{"formula": "orthorhombic NbWRe2P4", "sg": "Pmm2, orthorhombic", "case": "superlattice with a 2 + 2 repeat", "xc": "PET-OMAD-S (machine-learned potential)", "mean atomic volume [Å^3/atom]": 14.3}
{"formula": "trigonal ordered Cd0.75Hg0.25Se0.25S0.25Te0.5", "sg": "P3m1, trigonal", "case": "superlattice with a 2 + 2 repeat", "xc": "PET-MAD-S 1.6 (machine-learned potential)", "mean atomic volume [Å^3/atom]": 31.2}
{"formula": "MoWSSe3", "sg": "P3m1", "case": "2 + 2 superlattice", "xc": "CHGNet 0.3.0+D3(BJ) (machine-learned potential)", "mean atomic volume [Å^3/atom]": 19.3}
{"formula": "monoclinic SnMoNi6", "sg": "P2_1/m, monoclinic", "case": "superlattice with a 2 + 2 repeat", "xc": "DFT-PBEsol", "mean atomic volume [Å^3/atom]": 11.9}
{"formula": "rhombohedral PdBr2 (palladium(II) bromide)", "sg": "R-3m, rhombohedral", "xc": "vdW-DF-cx", "mean atomic volume [Å^3/atom]": 23.3, "measured": "PdBr2 (C2/c): volume = 27.39 Å³/atom (diffraction)"}
{"formula": "tetragonal Ni4GaGeAl2", "sg": "P4/mmm, tetragonal", "case": "superlattice with a 1 + 1 repeat", "xc": "MACE-MPA-0 (machine-learned potential)", "remark": "doubtful: it relaxed to a cell whose proportions differ from the given one's by over 8%", "mean atomic volume [Å^3/atom]": 12.3}
{"formula": "YNbN2Se", "sg": "P-6m2", "xc": "DFT-PBEsol", "mean atomic volume [Å^3/atom]": 15.3}
{"formula": "rock-salt TiN", "sg": "Fm-3m", "xc": "MACE-MPA-0 (machine-learned potential)", "mean atomic volume [Å^3/atom]": 9.5, "measured": "volume = 9.51 Å³/atom (diffraction)"}
{"formula": "Zn4S2TeSe", "sg": "P-4m2", "case": "2 + 2 superlattice", "xc": "Stillinger-Weber (force field)", "mean atomic volume [Å^3/atom]": 23.0}
{"formula": "trigonal TaSnC2", "sg": "P3m1, trigonal", "case": "superlattice with a 2 + 2 repeat", "xc": "SevenNet-0 (machine-learned potential)", "mean atomic volume [Å^3/atom]": 15.3}
{"formula": "tetragonal ordered In0.5Ga0.5As0.5P0.5", "sg": "P-4m2, tetragonal", "case": "superlattice with a 2 + 2 repeat", "xc": "DFT-PBE", "mean atomic volume [Å^3/atom]": 25.0}
{"formula": "monoclinic TiPt2NiSi4", "sg": "Pm, monoclinic", "xc": "MACE-MPA-0 (machine-learned potential)", "mean atomic volume [Å^3/atom]": 14.6}
{"formula": "LiBiTiSnO6", "sg": "R3", "case": "2 + 2 superlattice", "xc": "MACE-MPA-0 (machine-learned potential)", "mean atomic volume [Å^3/atom]": 12.3}
{"formula": "tetragonal Mg2CdAs2", "sg": "P-4m2, tetragonal", "xc": "PET-OMat-S (machine-learned potential)", "mean atomic volume [Å^3/atom]": 22.1}
{"formula": "Sc2ZrAs2S2", "sg": "Pmmm", "xc": "MACE-MPA-0 (machine-learned potential)", "mean atomic volume [Å^3/atom]": 21.4}
{"formula": "rhombohedral ordered Sn0.5Ge0.5", "sg": "R-3m, rhombohedral", "xc": "DFT (r2SCAN)", "mean atomic volume [Å^3/atom]": 29.1}
{"formula": "YTiC4", "sg": "Pmmm", "xc": "DFT-PBE", "mean atomic volume [Å^3/atom]": 9.6}
{"formula": "monoclinic LaScAg2O4", "sg": "P2/c, monoclinic", "case": "superlattice with a 2 + 2 repeat", "xc": "SevenNet-0 (machine-learned potential)", "mean atomic volume [Å^3/atom]": 16.9}
{"formula": "trigonal ordered ZnTe0.25S0.25Se0.5", "sg": "P3m1, trigonal", "case": "superlattice with a 2 + 2 repeat", "xc": "DFT (r2SCAN)", "mean atomic volume [Å^3/atom]": 23.3}
{"formula": "tetragonal Pd2CoNiSi4", "sg": "P4mm, tetragonal", "case": "superlattice with a 1 + 1 repeat", "xc": "DFT-PBEsol", "mean atomic volume [Å^3/atom]": 12.6}
{"formula": "orthorhombic SnPbS2", "sg": "Pmn2_1, orthorhombic", "case": "superlattice with a 2 + 2 repeat", "xc": "rev-vdW-DF2", "mean atomic volume [Å^3/atom]": 25.6}
{"formula": "monoclinic Li2TeO3 (lithium tellurite)", "sg": "Cc, monoclinic", "xc": "DFT (LDA)", "mean atomic volume [Å^3/atom]": 11.7, "measured": "Li2TeO3 (C2/m): volume = 27.53 Å³/atom (diffraction)"}
{"formula": "trigonal ordered In0.75Ga0.25Te0.5S0.5", "sg": "P3m1, trigonal", "xc": "r2SCAN+D3(BJ)", "mean atomic volume [Å^3/atom]": 29.7}
{"formula": "Sr2ZrTiO6", "sg": "P4/mmm", "case": "1 + 1 superlattice", "xc": "rigid-ion Morse (force field)", "mean atomic volume [Å^3/atom]": 13.3}
{"formula": "triclinic Ge2SiCAs4O2", "sg": "P1, triclinic", "case": "superlattice with a 2 + 2 repeat", "xc": "MACE-MPA-0 (machine-learned potential)", "mean atomic volume [Å^3/atom]": 19.9}
{"formula": "wurtzite aluminum antimonide", "xc": "WC", "mean atomic volume [Å^3/atom]": 29.1, "measured": "AlSb (F-43m): volume = 28.86 Å³/atom (diffraction)"}
{"formula": "tetragonal ordered Cs0.5Rb0.5SnBr3", "sg": "P4/mmm, tetragonal", "case": "superlattice with a 2 + 2 repeat", "xc": "DFT (LDA)", "mean atomic volume [Å^3/atom]": 37.2}
{"formula": "trigonal CaMg2Sb2", "sg": "P-3m1, trigonal", "xc": "WC", "mean atomic volume [Å^3/atom]": 27.8, "measured": "volume = 28.51 Å³/atom (diffraction)"}
{"formula": "CoIrAl2", "sg": "P4/mmm", "xc": "DFT-PBEsol", "mean atomic volume [Å^3/atom]": 12.5}
{"formula": "rhombohedral ordered Na0.5Li0.5NbO3", "sg": "R3, rhombohedral", "case": "superlattice with a 1 + 1 repeat", "xc": "PET-OMat-S (machine-learned potential)", "mean atomic volume [Å^3/atom]": 12.0}
{"formula": "CuPt-ordered Ga0.5Al0.5As", "xc": "SevenNet-l3i5 (machine-learned potential)", "mean atomic volume [Å^3/atom]": 23.7}
{"formula": "cubic tungsten trioxide", "xc": "LAK", "mean atomic volume [Å^3/atom]": 13.9, "measured": "WO3 (P21/c): volume = 13.22 Å³/atom (diffraction)"}